Calculated properties

Pd3Ti2 (space group Cmcm) by DFT-PBEsol => cell volume per atom 15.1 Å3/atom; vs experiment: volume = 15.33 Å³/atom (diffraction)
MgSe4SnZn2 (space group I-42m) by PET-OMAD-S (machine-learned potential) => cell volume per atom 26.6 Å3/atom
In2Al2PSbAs2 (space group Cmm2) by DFT-HSE06 => cell volume per atom 26.3 Å3/atom
Al5Ni2Ru3 (space group P2/m) by DFT-r2SCAN => cell volume per atom 12.7 Å3/atom
CaIn2S4 (space group I422) by DFT-PBEsol => cell volume per atom 23.6 Å3/atom; vs experiment: CaIn2S4 (Fd-3m): volume = 22.33 Å³/atom (diffraction)
MnFe11Pt4Pd2Ni2 (space group I4mm) by DFT-PBEsol => cell volume per atom 12.4 Å3/atom
CoRh (space group P4/mmm) by DFT-PBEsol => cell volume per atom 12.0 Å3/atom
Al2In2Se3Te (space group Pm) by HSE06+D3(BJ) => cell volume per atom 27.1 Å3/atom
InLiO6Si2 pyroxene by DFT-r2SCAN => cell volume per atom 11.3 Å3/atom; vs experiment: volume = 11.19 Å³/atom (diffraction)
Ag6Au3NiRh2 (space group Cmmm) by DFT-PBEsol => cell volume per atom 15.7 Å3/atom
PbTe (space group P63/mmc) by N12 => cell volume per atom 34.7 Å3/atom; vs experiment: PbTe (Fm-3m): volume = 33.90 Å³/atom (diffraction)
AlInN2 (space group P4/mmm) by vdW-DF3-opt2 => cell volume per atom 10.9 Å3/atom
montroydite (HgO) (space group Pnma) by rev-vdW-DF2 => cell volume per atom 16.7 Å3/atom; vs experiment: volume = 16.07 Å³/atom (diffraction)
chalcopyrite As2SiZn (space group I-42d) by DFT-HSE06 => cell volume per atom 21.6 Å3/atom
GaPt4Zn3 (space group I4/mmm) by DFT-PBEsol => cell volume per atom 14.1 Å3/atom
Mg4Se2I3Br (space group Cm) by PET-OMAD-S+D3(BJ) (machine-learned potential) => cell volume per atom 25.2 Å3/atom
Sb2SeTe2 (space group P-1) by HSE06+D3 => cell volume per atom 30.6 Å3/atom; vs experiment: Sb2SeTe2 (R-3m): volume = 30.32 Å³/atom (302 K, diffraction)
SSeSr4Te2 (space group Cmmm) by DFT-PBEsol => cell volume per atom 32.4 Å3/atom
NiAgF2 (space group R-3m) by DFT-r2SCAN => cell volume per atom 15.5 Å3/atom
Hf2Ti5Zn10Zr3 (space group I4mm) by r2SCAN+rVV10 => cell volume per atom 16.5 Å3/atom
AlY8 (space group I4/mmm) by DFT-PBEsol => cell volume per atom 28.9 Å3/atom
SrCa3Ge2 (space group Pmc21) by DFT-r2SCAN => cell volume per atom 29.2 Å3/atom
Ag3CuSi2Te8Zn2 (space group C2) by DFT-PBEsol => cell volume per atom 28.3 Å3/atom
Ag2BeS4Sn (space group I-42m) by DFT-PBEsol => cell volume per atom 20.5 Å3/atom
Co5Mn2RhTi8 (space group I4/mmm) by DFT-PBEsol => cell volume per atom 12.8 Å3/atom
CuNi6Pt (space group P4/mmm) by EAM (force field) => cell volume per atom 11.2 Å3/atom
Sn3Te10V2 (space group C2/m) by DFT-PBEsol => cell volume per atom 28.2 Å3/atom
HfMn4P2 (space group P4_2/mnm) by DFT-PBEsol => cell volume per atom 11.8 Å3/atom
Ag2HgPd4Ta2 (space group Cm) by PET-OMAD-S (machine-learned potential) => cell volume per atom 15.9 Å3/atom
Ge2NiTa6 (space group P-62m) by PET-OMat-S (machine-learned potential) => cell volume per atom 16.7 Å3/atom
HfInPd6 (space group P4/mmm) by HSE12 => cell volume per atom 15.9 Å3/atom
MoNbTa2W6 (space group Amm2) by SOGGA => cell volume per atom 16.0 Å3/atom